crystal & symmetry & system & experiment & theory & remark & result \\
\hline
IrCuB(010) slab & Fdd2, #43 & 9.9 Å film & - & MS-PBEl & doubtful: it includes the strain energy of another functional's geometry & specific surface energy 2.02 J m-2 \\
AgBSe$_{2}$ & - & Ge dopant on a B site (GeB) in a sheet, 1 in 8 & - & HISS & doubtful & CBM depth below vacuum 4.74 eV \\
HfTi$_{3}$Mo$_{2}$C$_{4}$N$_{2}$ & C2, #5 & - & - & TM & doubtful: the cell and its end members may not have kept one structure & excess enthalpy over a mechanical mixture of Imm2 Hf$_{2}$MoC$_{2}$N and Imm2 Ti$_{2}$MoC$_{2}$N 6.299 meV/atom \\
Cu$_{2}$BiInSe$_{4}$ & I$\bar{4}$2m, #121 & Sb dopant on a Bi site (SbBi), 1 in 4 & - & HSE06+SOC & doubtful: the step to a band edge, which was taken from another method's bands, may not hold here & computed largest spacing between adjacent energy levels near the Fermi level 1.118 eV; computed occupied-unoccupied gap 1.118 eV \\
InNbO$_{4}$ (indium niobate) & C2/m, #12 & Pb dopant on an In site (PbIn), 1 in 6 & - & MACE-MPA-0 (machine-learned potential) & - & substitution energy 1.97 eV \\
Heusler ZrNi$_{2}$Ga & Fm$\bar{3}$m, #225 & - & volume = 14.21 Å³/atom (diffraction) & r2SCAN+SOC & - & volume 13.9 A^3/atom \\
BaTiH$_{4}$(11$\bar{2}$0) slab & R$\bar{3}$m, #166 & 3.4 Å film & - & BLYP & - & mean density of states in a window of roughly ±0.2 eV centred on E$_{F}$ 0.735 states/eV per atom \\
SrSnS$_{2}$(010) slab & P2$_{1}$/m, #11 & 8.3 Å film & - & hybrid DFT (HSE06) & - & computed energy band gap 1.86 eV \\
merenskyite (palladium ditelluride) & - & Ge dopant on a Pd site (GePd), 1 in 9 & - & DFT-PBEsol & doubtful & mean density of states in a window of roughly ±0.4 eV centred on E$_{F}$ 0.430 states/eV per atom \\
RhTeBr & C2/m, #12 & nanosheet, 3 layers & - & r2SCAN+D3(BJ) & - & CBM depth below vacuum 4.46 eV \\
Y$_{6}$Cu$_{6}$TeSe$_{2}$ & P$\bar{6}$2m, #189 & - & - & DFT-PBEsol & - & mean density of states in a window of roughly ±0.4 eV centred on E$_{F}$ 0.641 states/eV per atom; excess enthalpy over a mechanical mixture of P$\bar{6}$m2 Y$_{2}$Cu$_{2}$Te and P$\bar{6}$m2 Y$_{2}$Cu$_{2}$Se 5.666 meV/atom \\
Pt$_{2}$Cu$_{13}$(001) slab & P$\bar{1}$, #2 & 10.9 Å film & - & PET-OMAD-S (machine-learned potential) & - & specific surface energy 1.89 J m-2 \\
TiSnPt2Se8 & P-1 & - & - & MS-B86bl & - & mean density of states in a window of roughly ±0.4 eV centred on E$_{F}$ 0.233 states/eV per atom \\
RbAg$_{3}$CdC$_{6}$N$_{6}$ & P312, #149 & - & - & DD-RSH-CAM & - & computed largest spacing between adjacent energy levels near the Fermi level 5.950 eV; computed occupied-unoccupied gap 5.950 eV \\
Ir3PtAl4 & P4/mmm & (110) surface, 6.2 Å film & - & HISS & - & computed energy band gap 0.00 eV \\
SnGeSeTe & Pm & neutral Te-on-Sn antisite, 32-atom cell, from the pure elements & - & DFT-PBEsol & doubtful & formation enthalpy 1.28 eV \\
Y$_{2}$PtSi(010) slab & Amm2, #38 & 4.0 Å film & - & DFT (r2SCAN) & - & E$_{vac}$ − E$_{VBM}$ 2.19 eV \\
SrSn$_{2}$Se$_{3}$ & P$\bar{3}$m1, #164 & neutral missing Sn atom (VSn), 24-atom cell, from the pure elements & - & DFT-PBEsol & - & formation enthalpy 1.48 eV \\
LaAuO3 & P21/m & (100) surface, 11.4 Å film & - & hybrid DFT (HSE06) & - & mean nearest-neighbor separation 2.058 Å; height difference between the highest and lowest nuclei in the film 9.935 Å; shortest interatomic distance 1.966 Å \\
Hf$_{2}$Ge & I4/mcm, #140 & Au dopant on a Ge site (AuGe), 1 in 8 & - & DFT-PBEsol & - & mean density of states in a window of roughly ±0.4 eV centred on E$_{F}$ 0.622 states/eV per atom \\
Hf$_{5}$Fe$_{4}$Zn(110) slab & P4/mmm, #123 & 8.8 Å film & - & DFT-PBEsol & - & specific surface energy 2.24 J m-2 \\
CoVO$_{4}$(001) slab & C2/m, #12 & 5.9 Å film & - & PBEsol+SOC & - & total magnetic moment per atom 0.39 Bohr magnetons per atom \\
FeCoSi & P$\bar{3}$m1, #164 & - & - & DFT (r2SCAN) & - & mean density of states in a window of roughly ±0.4 eV centred on E$_{F}$ 0.293 states/eV per atom; spin polarization near E$_{F}$ 47.17 %; maximum atom-resolved spin moment 2.944 μ_B \\
Sc$_{2}$InSe & R$\bar{3}$m, #166 & Sn dopant on an In site (SnIn), 1 in 7 & - & DFT (r2SCAN) & - & unit-cell edge length a 3.710 Å; lattice parameter c 22.57 Å; doped-site bond distance d$_{avg}$, averaged over the 6 nearest neighbours 2.980 Å; per-atom volume change ΔV/V$_{0}$ 0.066 % \\